triclinic C26H10F2N4S2 in P-1, #2, under 4 GPa pressure by r2SCAN+D3(BJ) (remark: doubtful: the cell isn't fully relaxed) → average volume per atom 9 A^3/atom; vs experimental value: C26H10F2N4S2 (P-1) at ambient pressure: volume 11.63 Å³/atom (298 K, diffraction)
beta-stannous sulfide in Cmcm, #63, [010] axis strained uniaxially by -1.6% by SCAN → strong-absorption edge at α = 10 × 10⁴ cm⁻¹ 1.382 eV, 589 nm reflectivity 51.14 %, index of refraction n for 589 nm light 5.282, extinction coefficient at 589 nm 1.943, index of refraction n for 193 nm light 1.266, extinction coefficient at 193 nm 2.160; vs experimental value: unstrained SnS (orthorhombic): refractive index 3.6 (single crystal, infrared, extrapolated to zero wavelength, excluding lattice and free-carrier parts, infrared reflection)
orthorhombic MnFe8Pt2Pd in Amm2, #38 by r2SCAN+rVV10 (remark: not the ground state; doubtful: it includes the strain energy of another functional's geometry) → ΔEf -0.1 eV/atom
monoclinic Cu3Al5 in C2/m, #12, under 16 GPa pressure by optB88-vdW → density of states within about 0.2 eV of the Fermi energy 0.304 states/eV per atom
hcp scandium in P6_3/mmc, #194 by BEEF-vdW → density of states within about 0.2 eV of the Fermi energy 2.011 states/eV per atom, average band velocity magnitude at EF 2.255 10⁵ m/s, G_VRH 32.31 GPa, isotropic Young's modulus in the Voigt–Reuss–Hill (VRH) scheme 80.87 GPa, Poisson's ratio (Voigt–Reuss–Hill average) 0.251, isotropic aggregate VP 5.641 km s⁻¹; vs experimental value: shear modulus 29.4 GPa (α, hcp, 300 K), Young's modulus 75.2 GPa (α, hcp, 300 K), Poisson's ratio 0.28 (α), longitudinal speed of sound 5.57 km/s (polycrystal, transducer transit time)
FeTe3 in P21/m, on the lattice of TiTe3 by rev-vdW-DF2 → density of states within about 0.2 eV of the Fermi energy 0.735 states/eV per atom
tetragonal Hf2O in P4_2/mnm, #136 by HISS → average volume per atom 15 A^3/atom
trigonal Pt2Cu4Al9 in P-3m1, #164 by SevenNet-0 (machine-learned potential) → lowest zone-center optical phonon frequency (negative if imaginary) 40.14 cm-1
tetragonal plutonium in I4/mmm, #139 by PBEsol (remark: doubtful) → unit-cell edge length a 2.833 Å, average nearest-neighbor distance 2.833 Å
orthorhombic Mg2Pb3S3Se2 in Imm2, #44, under 2 GPa pressure by PBEsol → hole eff. mass (directional harmonic avg.) 0.232 m_e
monoclinic Ta2NbSbO10 in Pm, #6, (010)-plane biaxial strain: +1.5% by PBEsol (remark: doubtful) → conduction-band effective mass 1.26 m_e
orthorhombic Y2Pt10In3Ga in Amm2, #38 by PBEsol → average volume per atom 17 A^3/atom
CeV2 in P6/mmm by PBEsol → elastic modulus C44 -8.09 GPa
rhombohedral Ta2CoNiSi2 in R-3m, #166 by PBEsol → ΔEf -0.1 eV/atom
tetragonal K2MgCl2I2 in I4/mmm, #139, under 1 GPa pressure by HSE06 → computed band-gap energy 4.8 eV
Mg3P2 in C2/m by DD-RSH-CAM → computed band-gap energy 2.1 eV; vs experimental value: Mg3P2 (Ia-3): band gap 1.6 eV (approximate value)
hexagonal Ni2Mo in P6_3/mmc, #194 by SevenNet-0 (machine-learned potential) → G_VRH 68.58 GPa, isotropic Young's modulus in the Voigt–Reuss–Hill (VRH) scheme 187.9 GPa, elastic modulus C11 352.9 GPa, elastic modulus C12 189.8 GPa, elastic modulus C13 178.6 GPa, elastic modulus C33 366.8 GPa
tetragonal MnCo2Ni9 in P4/mmm, #123 by r2SCAN → unit-cell edge length a 3.512 Å, unit-cell parameter c 10.54 Å, crystal density 8.953 g/cm3, average nearest-neighbor distance 2.466 Å
Nb3CrN4 in R-3m by r2SCAN → near-EF spin polarization 8.05 %
orthorhombic C8O4Se2 in Pnnm, #58 by PBEsol+D3(BJ) (remark: doubtful: it includes the strain energy of another functional's geometry) → ΔEf 0.0 eV/atom
orthorhombic LaYAl2O6 in Pmma, #51, ordering with Pmma symmetry, 33% of pairs unlike by r2SCAN → ΔEf -3.7 eV/atom
cubic Co3Sb in Pm-3m, #221 by HSE06 → average volume per atom 12 A^3/atom
orthorhombic Sr2CoO3H in Immm, #71 by rMS-RPBEl → density of states within about 0.2 eV of the Fermi energy 0.279 states/eV per atom, near-EF spin polarization -67.25 %, highest spin magnetic moment among all atomic sites 0.474 Bohr magnetons
tetragonal MgInSnSb in P4mm, #99, [001] axis strained uniaxially by +1.5% by r2SCAN → total energy per atom referenced to zero strain -0.223 meV/atom, uniaxial stress (+ tensile, − compressive) -0.176 GPa